H2Si2O3 (I213) / PBE / mean atomic volume 22.9 Å³/atom; vs observed: H2Si2O3 (R-3): volume 12.80 Å³/atom (29 K, diffraction)
Pu5Ru3 (I4/mcm) / PBE / highest magnetic moment on any atom 4.77 μB / magnetization 1.72 T / abs((N_↑ − N_↓)/(N_↑ + N_↓)) at E_F 80 % / energy change from FM to the most stable non-FM ordering 35 meV per magnetic atom
Ca5Mn4O10 (C2/m) / r2SCAN+U / ρ_calc 3.95 g/cc
Mg(BF4)I (P3) / HSE06 / computed minimum direct energy gap 5.06 eV
Co2F6·3H2O (Cm) / PBE0 / PBE0 band gap 4.72 eV
NdC4SeI (Pm), no spin / r2SCAN+rVV10 / heat of formation -0.80 eV atom⁻¹
BiSiTe3 (R-3) / r2SCAN+rVV10 / mean atomic volume 33.6 Å³/atom
LaRh4B (P6/mmm), no spin / r2SCAN / heat of formation -0.57 eV atom⁻¹
HgCr2S4 (Fd-3m), double counting: following, kelvin: 600 / PBEsol+DMFT at 600 K / proportion of states on the magnetic ions at that gap's poorer edge 58 %
KBiF6 (R-3) / r2SCAN / heat of formation -2.37 eV atom⁻¹
V3Ni5Pt4 (I4/mmm) / r2SCAN / heat of formation -0.37 eV atom⁻¹
CuIrTe2 (P3m1) / r2SCAN+D4 / ρ_calc 9.34 g/cc / energy above the convex hull of competing phases 256 meV per atom / N(E_F) 0.29 per eV per atom
NaRh4S8 (R3m) / r2SCAN / mean atomic volume 21.8 Å³/atom
BaZn(CO3)2 (P212121) / r2SCANh / computed bandgap energy 5.94 eV
Sr2CdBr6 (R-3m) / vdW-DF3-opt2 / net magnetization 0.00 μ_B/atom
Cs5Cu4O9 (Imm2) / r2SCAN / heat of formation -1.07 eV atom⁻¹
Nb2Pb15Se3 (P-6m2) / r2SCAN / mean atomic volume 28.6 Å³/atom
Rb3K5Be8O12 (R3) / r2SCAN+rVV10 / computed bandgap energy 4.59 eV
NaMn2F6 (Fdd2) / r2SCAN+U / ρ_calc 3.08 g/cc / energy above the convex hull of competing phases 109 meV per atom
KGeOsO5 (C2/c) / r2SCAN / ρ_calc 6.07 g/cc / energy above the convex hull of competing phases 44 meV per atom / crystal binding energy relative to isolated atoms 4.95 eV atom⁻¹
Sc2RuB6 (Pmma) / PBE / net magnetization 0.00 μ_B/atom
Co3Ni (Pmmn) / r2SCAN / highest magnetic moment on any atom 1.94 μB / magnetization 1.65 T / abs((N_↑ − N_↓)/(N_↑ + N_↓)) at E_F 51 % / energy change from FM to the most stable non-FM ordering 123 meV per magnetic atom
Ni2ZnB (Amm2) / r2SCAN / net magnetization 0.00 μ_B/atom
Sb2O3 (Pna21) / PBE / computed bandgap energy 3.13 eV; vs observed: Sb2O3 (senarmontite, Fd-3m): band gap 4.2 eV
Fe2P-type CoNiP / r2SCAN / heat of formation -0.51 eV atom⁻¹
Na2SeO4 (Fddd) / PBE / bulk modulus 36 GPa
Ti2ClF5 (Amm2) / r2SCAN+rVV10 / mean atomic volume 17.5 Å³/atom
AgMoF8 (P4/n) / r2SCAN+U / ρ_calc 2.72 g/cc
Lu4As2Te3 (Immm) / r2SCAN / mean atomic volume 28.2 Å³/atom
RbMnF4 (P4/mbm) / PBE / computed minimum direct energy gap 1.04 eV
Ru2O5 (C2/c) / r2SCAN / heat of formation -1.03 eV atom⁻¹
Lu2WO6 (P-31c) / r2SCAN / ρ_calc 9.01 g/cc / crystal binding energy relative to isolated atoms 6.93 eV atom⁻¹